According to LDA, Bi3ThO4F5 (P21/m) (compare: mixture) has a V_LDA of 14.47 Å³ per atom and a LDA formation energy of -2.730 eV per atom.

According to r²SCAN+rVV10, the yttrium mercury selenide Y₂HgSe₄ (Fd3̄m, #227) has a magnetic moment of 0.00 μ_B/atom.

At the r²SCAN level, Ba₂RuO₃(BO₃) (P6₃mc, #186) shows a calculated band-gap energy of 1.40 eV.

At the LAK level, SrCa5P4 (P-3m1) shows an energy relative to competing phases of 9 meV/atom.

According to r²SCAN+U, Co3PtO6 (R3) has a formation energy from the elements of -1.03 eV per atom.

At the PBE level, the cesium silver iodide Cs₂AgI₃ (Cmc2₁, #36) shows a mean atomic volume of 52.8 Å³ per atom. When Cs2AgI3 (Pnma) is measured, the volume is 45.63 Å³/atom (diffraction).

According to r²SCAN+U, NaMnF3 (Fddd) has a density of 3.05 g/cm³ and an energy relative to competing phases of 50 meV/atom. In the lab, NaMnF3 (Pnma) shows a density of 3.492 g/cm³ (X-ray density).

At the r²SCAN level, Mg₂Cu₄ZnPb intermetallic (P6₃/mmc, #194) shows a formation energy from the elements of -0.01 eV per atom.

At the r²SCAN level, the lithium chromium boride LiCrB₄ (P6/mmm, #191) shows a formation energy from the elements of -0.29 eV per atom.

At the r²SCAN+rVV10 level, the cesium iron selenide Cs₃FeSe₃ (P1̄, #2) shows a largest site-resolved magnetic moment of 3.56 Bohr magnetons, a saturation magnetisation μ_0M_s of 0.00 T and an energy by which FM order is favored over the best competing order of -144.1 meV per magnetic atom.

According to r²SCAN, the sodium radium osmium oxide NaRa₃Os₂O₉ (P3̄m1, #164) has a density of 9.40 g/cm³, an atomization energy per atom of 5.26 eV per atom and a density of states at the Fermi energy of 0.578 per eV per atom.

At the PBE level, the cesium niobium telluride CsNbTe₃ (P6₃mc, #186) shows a density of 5.30 g/cm³, an atomization energy per atom of 3.61 eV per atom and a density of states at the Fermi energy of 0.28 per eV per atom.

At the a study of an altermagnet's splitting in HSE06 (with r²SCAN+rVV10's k-mesh correction) level, the magnesium manganese telluride MgMn₂Te₃ (P6₃/mcm, #193) (remark: from a coarse k-mesh) shows a HSE06-calculated average altermagnetic (AM) splitting of opposite-spin bands of 0.128 eV.

At the r²SCAN+rVV10 level, Y2SiIBr (P3m1) shows a density of 4.49 g/cm³, an energy relative to competing phases of 4 meV/atom and an atomization energy per atom of 4.76 eV per atom.

According to HSE06, AlBAs₂ (I4̄2d, #122) has a mean atomic volume of 17.8 Å³ per atom.

According to r²SCAN, the sodium copper platinum oxide NaCuPt₂O₆ (Cmmm, #65) has a density of 8.48 g/cm³, an energy relative to competing phases of -14 meV/atom, an atomization energy per atom of 4.19 eV per atom and a density of states at the Fermi energy of 0.33 per eV per atom.

At the PBE0 level, RbSiF₅ (Pc, #7) shows a mean atomic volume of 15.2 Å³ per atom.

According to PBEsol, Rb2SnI6 (Fm-3m) (compare: elements) has a V0 (PBEsol) of 41.85 Å³ per atom and a PBEsol formation energy of -0.853 eV per atom. In the lab, Rb2SnI6 (Fm-3m) shows a volume of 43.36 Å³/atom (diffraction).

According to r²SCAN+rVV10, CaSb₂O₄ (C2/m, #12) has a formation energy from the elements of -2.06 eV per atom.

At the r²SCAN level, K2ZnGe3 (P6/mmm) (no spin) shows a shear modulus of 24 GPa and a modulus of elasticity of 59 GPa.

According to r²SCAN, La2Ir9Be4Pb2 (P6/mmm) has a shear modulus of 48 GPa and a modulus of elasticity of 132 GPa.

According to PBEsol against the same mixture, the lithium calcium rhodium chloride LiCaRhCl₆ (P3̄1c, #163) (compare: mixture) has a PBEsol energy relative to the mixture of competing phases of 46 meV/atom.

At the r²SCAN+U level, the cesium iron fluoride Cs₇Fe₂F₁₁ (Cmmm, #65) shows a largest site-resolved magnetic moment of 3.48 Bohr magnetons, a saturation magnetisation μ_0M_s of 0.00 T and an energy by which FM order is favored over the best competing order of -59 meV per magnetic atom.

At the r²SCAN level, Li₈Sb₂O₉ (P1̄, #2) shows a formation energy from the elements of -2.02 eV per atom.

According to PBE, orthorhombic Cr₂B has a formation energy from the elements of -0.38 eV per atom.

At the r²SCAN level, Na₂PtHgBi₂ intermetallic (I4̄2d, #122) (ISPIN = 1) shows a density of 9.00 g/cm³, an atomization energy per atom of 2.45 eV per atom and a density of states at the Fermi energy of 0.39 per eV per atom.

At the an optimally tuned hybrid (PBE-based, with a spin-orbit correction) level, Sr2BiTaO6 (P21/c) shows a calculated Eg^dir − Eg (optimally tuned hybrid) of 0.10 eV.

According to r²SCAN, the iron cobalt phosphide Fe₃CoP₂ (Amm2, #38) has a density of 7.34 g/cm³, an energy relative to competing phases of 12 meV/atom, an atomization energy per atom of 4.62 eV per atom and a density of states at the Fermi energy of 0.31 per eV per atom.

According to r²SCAN, Lu₄O₅I₂ (R3̄m, #166) has a mean atomic volume of 18.0 Å³ per atom.

At the r²SCAN level, ZrAl₄ intermetallic (P4/nmm, #129) shows a formation energy from the elements of -0.39 eV per atom.

At the r²SCAN level, BaRh₂AsP (I4mm, #107) shows a formation energy from the elements of -1.02 eV per atom.

According to PBE, SrFe2Ge2 (I4/mmm) has a mean atomic volume of 18.6 Å³ per atom.